Simulation summary

Within PBE, CoRu [R3̄m] (remark: not the ground state; doubtful) is found to have a spin polarisation near the Fermi level of -14.34 % and a maximum spin magnetic moment on a single atom of 1.101 μB.
A 2D slab of CrS₈Sn₂W (both in-plane lattice constants changed by +4.5%) was studied in r2SCAN, where its spin polarisation near the Fermi level equals 7.65 % and its maximum spin magnetic moment on a single atom equals 2.324 μB.
cubic perovskite BaRuO3 [Pm-3m] (+2% uniaxial strain along [111]) was studied in revPBE, where its spin polarisation near the Fermi level equals -1.38 %.
A 2D slab of FeBr₂ (iron dibromide) was studied in optB88-vdW, where its spin polarisation near the Fermi level equals -100 % and its maximum spin magnetic moment on a single atom equals 3.461 μB.
Within LAK, AgCo₂Cu [P3m1] (remark: doubtful) is found to have a spin polarisation near the Fermi level of -50.30 %.
rutile VO2 [P42/mnm] was studied in r2SCAN, where its spin polarisation near the Fermi level equals 100 % and its maximum spin magnetic moment on a single atom equals 1.109 μB.
Within PBEsol, CuMoN₂ [P6₃/mmc] is found to have a spin polarisation near the Fermi level of -45.17 % and a maximum spin magnetic moment on a single atom of 0.339 μB.
Within WC, a sheet of ZrVSe2Te2 is found to have a spin polarisation near the Fermi level of 62.82 % and a maximum spin magnetic moment on a single atom of 1.265 μB.
Within r2SCAN, SSeV [P3m1] is found to have a spin polarisation near the Fermi level of 28.70 %.
Within PBE, AlO₃V [R3̄] is found to have a spin polarisation near the Fermi level of 99.99 % and a maximum spin magnetic moment on a single atom of 1.605 μB.
FeNiPdPt [P4/mmm] was studied in PBEsol, where its spin polarisation near the Fermi level equals -58.94 % and its maximum spin magnetic moment on a single atom equals 3.087 μB.
LiFe6SnGe3 [R3m] (-2.4% biaxial strain in the (0001) plane, other dimensions held) was studied in PBEsol, where its spin polarisation near the Fermi level equals -55.50 %, its E(ε) − E(0) equals 18.92 meV/atom and its average of the two in-plane principal stresses (tension taken as positive) equals -10.96 GPa.
Within PBE, HfVO4 [P21/c] (+1.6% uniaxial strain along [010]) (remark: doubtful: the average over energy may be far from the value at the Fermi level itself, and can even change the other way) is found to have a spin polarisation near the Fermi level of 98.73 %.
O₄TiV [Imm2] was studied in PBE (remark: doubtful: differences from other cells or methods may come from unequal k-meshes, smearings or other settings), where its spin polarisation near the Fermi level equals 94.67 %.
BiS₄V [P2/m] (+1.5% uniaxial deformation along [010]) was studied in PBE+D3(BJ) (remark: doubtful), where its spin polarisation near the Fermi level equals 37.98 %.
Within PBEsol, MoSe₆TaV₂ [R3] (biaxially strained by +2.25% in the (0001) plane) (remark: doubtful: the average over energy may be far from the value at the Fermi level itself, and can even change the other way) is found to have a spin polarisation near the Fermi level of 20.47 %.
Within PBE, FeLi₂Te₂ [P4̄m2] (biaxially strained by +1% in the (001) plane) (remark: not the ground state) is found to have a spin polarisation near the Fermi level of -98.52 %, a maximum spin magnetic moment on a single atom of 3.339 μB, an E(ε) − E(0) of 0.790 meV/atom and an average of the two in-plane principal stresses (tension taken as positive) of 0.454 GPa.
FeO₃Sc [R3c] was studied in PBEsol (remark: doubtful), where its spin polarisation near the Fermi level equals -98.02 %.
Within r2SCAN, Bi₂FeO₆Ru [R3] ((0001) plane strained biaxially by +2%, remaining dimensions unchanged) is found to have a spin polarisation near the Fermi level of -99.97 % and a maximum spin magnetic moment on a single atom of 3.930 μB.
A 2D slab of VS₂ (vanadium(IV) sulfide) (using the VSe₂ cell parameters) was studied in vdW-DF, where its spin polarisation near the Fermi level equals 98.14 % and its maximum spin magnetic moment on a single atom equals 1.202 μB.
In experiments on unstrained Ba2CoO6W (cubic double perovskite, rock-salt ordered, Fm-3m), the ordered moment is 2 μB (powder, for Co, 2 K, neutron diffraction). Within r²SCAN+rVV10, Ba₂CoO₆W [Fm3̄m] (biaxially strained by -0.75% in the (001) plane) is found to have a spin polarisation near the Fermi level of -100 % and a maximum spin magnetic moment on a single atom of 2.697 μB.
Within vdW-DF-cx, AlLa₂MnO₆ [P4/mmm] (pressurized to 4 GPa) (remark: doubtful) is found to have a spin polarisation near the Fermi level of -39.81 %.
Within PBEsol, CoF₆Sn [Fm3̄m] is found to have a spin polarisation near the Fermi level of -100 % and a maximum spin magnetic moment on a single atom of 2.525 μB.
Co₄FePt₃ [I4/mmm] (biaxially strained by +1% in the (001) plane) was studied in PBEsol (remark: doubtful), where its spin polarisation near the Fermi level equals -70.31 % and its E(ε) − E(0) equals 2.366 meV/atom.